Computed values

When the neutral V_{P} defect in tetragonal Al2AsP [P-4m2] (32-atom cell, from the pure elements) is calculated with MACE-MPA-0 (machine-learned potential), the energy of formation is 3.60 eV.
We ran LDA on an isolated sheet of 3R-MoS2 [R3m] (4 layers) and found that its calculated band gap E_g is 0.85 eV.
We ran PBEsol on orthorhombic molybdenum carbide Mo2C [Pbcn] and found that its lattice parameter a is 4.706 angstrom, its length of lattice vector b is 6.016 angstrom and its lattice parameter c is 5.179 angstrom. When it is measured, a = 4.733, b = 6.029, c = 5.205 Å (orthorhombic beta phase, 300 K, Pbcn setting, powder XRD, on the paper's own axes).
We ran PBEsol on a neutral W vacancy in Ta2NbWC4 [P3m1] (32-atom cell) and found that its mean outward NN displacement Δr around the defect is 0.026 angstrom and its maximum host-atom displacement is 0.152 angstrom.
We ran WC on Au substituting for Ru in hcp Ru [P63/mmc] (6.25% Au) and found that its mean density of states in a window of roughly ±0.4 eV centred on E_F is 0.891 states/eV per atom.
We ran HSE06+D3(BJ) on the neutral V_{Pb} defect in hexagonal C3PbSi2 [P6_3mc] (36-atom cell) and found that its calculated energy gap between occupied and unoccupied states is 0.000 eV, its total magnetic moment per cell is 2 μ_B and its maximum site-projected spin moment is 0.376 μ_B.
When an isolated sheet of trigonal SSeZr [P3m1] (3 layers) is calculated with PBE+D3(BJ), the nearest-neighbor distance averaged over all atoms is 2.601 angstrom, the thickness between the outermost atoms is 14.85 angstrom and the average interlayer spacing is 5.899 angstrom.
When cubic F3Sc is calculated with r2SCAN (remark: doubtful), the hole eff. mass (directional harmonic avg.) is 3.409 m₀.
When monoclinic Ag5ClIPS4 [Pm] is calculated with MACE-MPA-0 (machine-learned potential), the cell volume per atom is 24.0 A^3/atom.
When the neutral Sb_{S} defect (next to 3 Mo and 1 Sb) in rhombohedral Mo6S8Sb [R-3] (30-atom cell) is calculated with r2SCAN, the mean density of states in a window of roughly ±0.4 eV centred on E_F is 0.430 states/eV per atom.
We ran PBEsol on tetragonal intermetallic CuNiAl(100) surface [I4mm] (5.9 Å film) and found that its E_vac − E_F is 4.39 eV.
We ran r2SCAN on triclinic Ge2O8SiSn [P-1] (remark: doubtful: it includes the strain energy of another functional's geometry) and found that its formation enthalpy is -1.92 eV per atom.
When an isolated sheet of HLiO is calculated with revPBE, the ionization potential is 5.03 eV.
We ran SevenNet-l3i5 (machine-learned potential) on MgZnCdO3 [Cm] and found that its cell volume per atom is 13.7 A^3/atom.
We ran PBEsol on tetragonal scandium nickel nitride ScNi4N5 [P4/mmm] and found that its net magnetic moment μ is 0.02 μ_B/atom.
We ran PBE on the (11-20) surface of InGa2AlSb4 [R3m] (8.8 Å film) (remark: doubtful: it includes the strain energy of another functional's geometry) and found that its γ_surf is 0.40 J/m^2.
When 1T'-MoTe2 is calculated with rev-vdW-DF2, the formation enthalpy is -0.24 eV per atom. In experiments on it, the formation enthalpy is -84 kJ/mol, or -0.2902 eV/atom (powder, 298.15 K, quoted from O'Hare and Hope).
When a (100) thin film of intermetallic ZrGa3 (about 10 Å thick) is calculated with PBEsol, the mean density of states in a window of roughly ±0.2 eV centred on E_F is 0.597 states/eV per atom.
When an isolated sheet of rhombohedral BN (3 layers) is calculated with rev-vdW-DF2, the calculated band gap E_g is 4.19 eV. In the lab, BN (R3m) shows an optical gap of 6.15 eV (film, 1 layer, 4 K, deep-UV reflectance contrast).
We ran PBEsol on InAlP2 [P3m1] and found that its cell volume per atom is 22.8 A^3/atom.
We ran GFN1-xTB (tight binding) on tetragonal GeSi3 [P-4m2] and found that its bulk modulus is 81 GPa.
When a (010)-oriented surface of hydrophilite (CaCl2) (9.7 Å film) is calculated with r2SCAN+D3(BJ), the EA is 2.19 eV.
We ran PBEsol on rhombohedral yttrium aluminum gallium oxide Y2AlGaO6 [R-3] and found that its mass per unit volume is 5.863 g/cm3, its nearest-neighbor distance averaged over all atoms is 1.963 angstrom, its lattice parameter a is 5.346 angstrom, its lattice parameter c is 12.72 angstrom, its mean Al–neighbor distance (6 nearest neighbors) is 1.890 angstrom and its mean Ga–neighbor distance (6 nearest neighbors) is 1.965 angstrom.
When the neutral Se_{i} defect in triclinic Sb4SeTe5 [P-1] (30-atom cell) is calculated with PBEsol, the maximum host-atom displacement is 0.902 angstrom.
We ran PW91 on tetragonal copper silver bromide CuAgBr2 [P-4m2] and found that its calculated width of the largest electronic gap close to E_F is 0.397 eV and its calculated energy gap between occupied and unoccupied states is 0.397 eV.
We ran PET-OMat-S (machine-learned potential) on TiVGeSi3 [C222] and found that its formation enthalpy is -0.44 eV per atom.
We ran PBEsol on MgCd3O4 [P3m1] (remark: doubtful: the gap is so narrow that the bands may be crossed or inverted) and found that its calculated band gap E_g is 0.09 eV.
We ran LDA on the (100) surface of TaRe [Cmmm] (11.0 Å film) and found that its mean density of states in a window of roughly ±0.2 eV centred on E_F is 0.835 states/eV per atom.
We ran PBE on monoclinic Cd3SeTe2 [Cm] and found that its cell volume per atom is 34.0 A^3/atom.
When trigonal C2GeSn3(11-20) surface [P3m1] (5.7 Å film) is calculated with PBE, the nearest-neighbor distance averaged over all atoms is 2.107 angstrom, the z_max − z_min of the slab's atomic positions is 5.100 angstrom and the shortest nearest-neighbor distance is 1.367 angstrom.
We ran PBEsol on orthorhombic intermetallic TaW2 [Fmmm] and found that its cell volume per atom is 16.2 A^3/atom.
When the neutral Te_{Se} defect (next to 3 Bi and 3 Sb) in a sheet of Bi2Sb2Se3Te3 (20-atom cell, from the pure elements) is calculated with PBE, the energy of formation is 0.34 eV.